LiMg6MnO8 (P4/mmm)
functional: GGA-PBEsol
a: 4.194 angstrom
unit-cell parameter c: 8.404 angstrom

CuAl2-type AgIn2
functional: GGA-PBE
a: 6.948 angstrom
unit-cell parameter c: 5.815 angstrom
crystal density: 7.987 g/cm^3
average nearest-neighbor distance ⟨dNN⟩: 2.971 angstrom
minimum distance between any two atoms: 2.908 angstrom
experiment: a = 6.881, c = 5.62 Å (X-ray diffraction)

Hf2TiN3 (Immm), substitutional tantalum impurity at the hafnium site (Ta_Hf), doped with 10% tantalum
functional: GGA-PBE
a: 3.153 angstrom
unit-cell parameter b: 4.441 angstrom
unit-cell parameter c: 9.438 angstrom
average distance from the impurity site to the 6 nearest atoms: 2.229 angstrom
ΔV/V (per-atom volumes): -0.585 %

InVO3 (R32)
functional: GGA-PBE
a: 5.364 angstrom
unit-cell parameter c: 14.07 angstrom

YSc4N5 (C2/m)
functional: GGA-PBE
a: 10.78 angstrom
unit-cell parameter b: 3.250 angstrom
unit-cell parameter c: 7.974 angstrom
crystal density: 4.626 g/cm^3
average nearest-neighbor distance ⟨dNN⟩: 2.236 angstrom
conventional unit cell angle β: 119.5 °

B20 chromium monosilicide
functional: GGA-PBEsol
a: 4.548 angstrom
crystal density: 5.654 g/cm^3
average nearest-neighbor distance ⟨dNN⟩: 2.285 angstrom
minimum distance between any two atoms: 2.285 angstrom
experiment: a = 4.629 Å (B20 (FeSi type), X-ray diffraction), density 5.43 g/cm³ (cubic, theoretical density)

GeSi3C3Sn (P3m1), substitutional gallium impurity at the germanium site (Ga_Ge), 1 out of 4
functional: r²SCAN
a: 3.357 angstrom
unit-cell parameter c: 11.48 angstrom
average distance from the impurity site to the 4 nearest atoms: 2.285 angstrom
ΔV/V (per-atom volumes): -0.514 %

MgGaAlO4 (Imma)
functional: GGA-PBEsol
a: 5.781 angstrom
unit-cell parameter b: 5.858 angstrom
unit-cell parameter c: 8.255 angstrom

lead(IV) sulfide (I4/mcm), substitutional phosphorus impurity at the sulfur site (P_S), 1 out of 16
functional: GGA-PBEsol
a: 6.045 angstrom
unit-cell parameter c: 7.489 angstrom
mean dopant–nearest-neighbour distance: 2.106 angstrom
ΔV/V (per-atom volumes): -0.241 %

Al5As4Sb (R3m)
functional: GGA-PBEsol
a: 4.085 angstrom
unit-cell parameter c: 50.11 angstrom
crystal density: 3.828 g/cm^3
average nearest-neighbor distance ⟨dNN⟩: 2.477 angstrom
minimum distance between any two atoms: 2.458 angstrom

InGaBiI (P63mc)
functional: GGA-PBE
a: 5.166 angstrom
unit-cell parameter c: 13.04 angstrom
crystal density: 5.736 g/cm^3
average nearest-neighbor distance ⟨dNN⟩: 2.877 angstrom
minimum distance between any two atoms: 2.828 angstrom

HfZrN2 (P-6m2)
functional: LDA
a: 3.122 angstrom
unit-cell parameter c: 5.380 angstrom
crystal density: 10.89 g/cm^3
average nearest-neighbor distance ⟨dNN⟩: 2.243 angstrom
minimum distance between any two atoms: 2.237 angstrom

carbon, substitutional nitrogen (N_C) in a sheet, 1 out of 54
functional: GGA-PBE
a: 2.463 angstrom
height difference Δz between the highest and lowest atoms: 0.000 angstrom
average distance from the impurity site to the 3 nearest atoms: 1.409 angstrom
relative change in area per atom: -0.268 %

4H-zinc sulfide, substitutional gallium impurity at the zinc site (Ga_Zn) (site 1 of 2), doped with 25% gallium
functional: GGA-PBE
a: 3.898 angstrom
unit-cell parameter c: 12.99 angstrom
average distance from the impurity site to the 4 nearest atoms: 2.491 angstrom
ΔV/V (per-atom volumes): 5.984 %

B11 TiAg, substitutional hafnium impurity at the titanium site (Hf_Ti), doped with 6.25% hafnium
functional: GGA-PBEsol
a: 2.886 angstrom
unit-cell parameter c: 8.035 angstrom
average distance from the impurity site to the 12 nearest atoms: 2.888 angstrom
ΔV/V (per-atom volumes): 0.939 %

Sn2Ge6S3Se5 (Pm)
functional: rev-vdW-DF2
a: 8.656 angstrom
unit-cell parameter b: 3.916 angstrom
unit-cell parameter c: 11.18 angstrom
crystal density: 5.103 g/cm^3
average nearest-neighbor distance ⟨dNN⟩: 2.549 angstrom
conventional unit cell angle β: 90.07 °